Simulation summary

Ba3ZrTi2O9 (space group P4mm) (+1.2% uniaxial strain along [100]) was studied in rigid-ion Morse (force field), where its volume equals 13.6 Å³ per atom. CaSbO3 (space group Pm-3m) was studied in GGA-PBEsol, where its volume equals 14.2 Å³ per atom. Na4MgAu (space group I422, tetragonal) ((110) biaxial strain, ε = +1.5%) was studied in MACE-MPA-0 (machine-learned potential), where its volume equals 29.7 Å³ per atom. FeAgSi2 (space group Pmn2_1, orthorhombic) (under 6 GPa pressure) was studied in GGA-PBEsol, where its volume equals 13.3 Å³ per atom. gallium sesquitelluride (space group Cc, monoclinic) was studied in DFT-LDA, where its volume equals 29.9 Å³ per atom. Within GGA-PBEsol, CoPt2Ni3Si6 (space group P4mm, tetragonal) ((001) biaxial strain, ε = -1%) is found to have a volume of 12.2 Å³ per atom. Within DFT-LDA, B1 chromium(III) nitride (remark: not the ground state) is found to have a volume of 8.0 Å³ per atom. When it is measured, the volume is 8.92 Å³/atom (diffraction). Within MACE-MPA-0 (machine-learned potential), manganese metagermanate (space group R3c, rhombohedral) (under 2.5 GPa pressure) (remark: not the ground state) is found to have a volume of 10.4 Å³ per atom. In experiments on MnGeO3 (Pbca) at ambient pressure, the volume is 12.07 Å³/atom (diffraction). InGaAsSb (space group Pmm2, orthorhombic) ((001) biaxial strain, ε = +2.4%) was studied in r²SCAN, where its volume equals 29.4 Å³ per atom. In6AlP7 (space group I-4m2) was studied in DFT-LDA, where its volume equals 24.1 Å³ per atom. CsRbW4N12 (space group F-43m, cubic) was studied in DFT-LDA, where its volume equals 16.2 Å³ per atom. Within CHGNet 0.3.0 (machine-learned potential), Nb3Sb (space group Pm-3n, cubic) is found to have a volume of 18.9 Å³ per atom. In the lab, Nb3Sb (Pm-3n) shows a volume of 18.19 Å³/atom (diffraction). ZrSi3O8 (space group P-4m2) was studied in SevenNet-0 (machine-learned potential), where its volume equals 20.4 Å³ per atom. Within GGA-PBEsol, ScPb2SbO6 (space group I4/mmm, tetragonal) is found to have a volume of 13.3 Å³ per atom. Within GGA-PBE, NbNO (space group I4_1md, tetragonal) ((001) biaxial strain, ε = +3%) is found to have a volume of 13.7 Å³ per atom. Experimentally, unstrained NbNO (P21/c) has a volume of 10.65 Å³/atom (diffraction). Within GGA-PBE, Sc2AlGaO6 (space group Cm) (+2.4% biaxial strain in the (010) plane) is found to have a volume of 11.7 Å³ per atom. Within PBE+U, EuHfCu7 (space group C2/m, monoclinic) is found to have a volume of 15.2 Å³ per atom. Within GGA-PBEsol, Al2NBr (space group R3m) (at 1 GPa) is found to have a volume of 17.8 Å³ per atom. Fe3Pt2Ni5 (space group C2/m) was studied in PET-OMat-S (machine-learned potential), where its volume equals 11.7 Å³ per atom. tetragonal pentatungsten trisilicide was studied in PET-OMAD-S (machine-learned potential), where its volume equals 14.2 Å³ per atom. Within SevenNet-0 (machine-learned potential), ordered AlP0.5As0.5 (space group P-4m2, tetragonal) is found to have a volume of 22.1 Å³ per atom. B2 CoGa (space group Pm-3m, cubic) was studied in PET-MAD-S 1.6 (machine-learned potential), where its volume equals 11.4 Å³ per atom. In experiments on CoGa (Pm-3m), the volume is 11.92 Å³/atom (diffraction). Within revTPSS, InGaO3 (space group R32, rhombohedral) is found to have a volume of 11.4 Å³ per atom. When InGaO3 (P63/mmc) is measured, the volume is 11.42 Å³/atom (diffraction). Within PBE+D4, ordered Mg0.5Zn0.5O (space group P-4m2, tetragonal) ((001) biaxial strain, ε = +1%) is found to have a volume of 12.3 Å³ per atom. ordered WS1.5Se0.5 (space group P3m1, trigonal) was studied in optB88-vdW, where its volume equals 19.2 Å³ per atom. Within DFT-LDA, cubic SrSnO3 (space group Pm-3m) is found to have a volume of 13.2 Å³ per atom. In experiments on SrSnO3 (Pnma), the volume is 13.13 Å³/atom (diffraction). ordered Cd0.6Hg0.4Te (space group R3m, rhombohedral) (under 1 GPa pressure) was studied in Stillinger-Weber (force field), where its volume equals 33.1 Å³ per atom. Within SevenNet-0 (machine-learned potential), Ca2NBr (space group R-3m) (+0.75% biaxial strain in the (0001) plane) is found to have a volume of 21.0 Å³ per atom. Bi4PO4Br (space group C2/m) was studied in PBE+D3(BJ), where its volume equals 19.3 Å³ per atom. Within GGA-PBE, Cr4Co4Ga7 (space group I4/mmm, tetragonal) is found to have a volume of 14.0 Å³ per atom. Within GGA-PBEsol, Ba2TiSnO6 (space group Fm-3m, cubic) (under 8 GPa pressure) is found to have a volume of 12.7 Å³ per atom. Within MACE-MPA-0 (machine-learned potential), FeCo3 (space group P-3m1, trigonal) (P-3m1-ordered, unlike-pair fraction 25%) is found to have a volume of 11.3 Å³ per atom.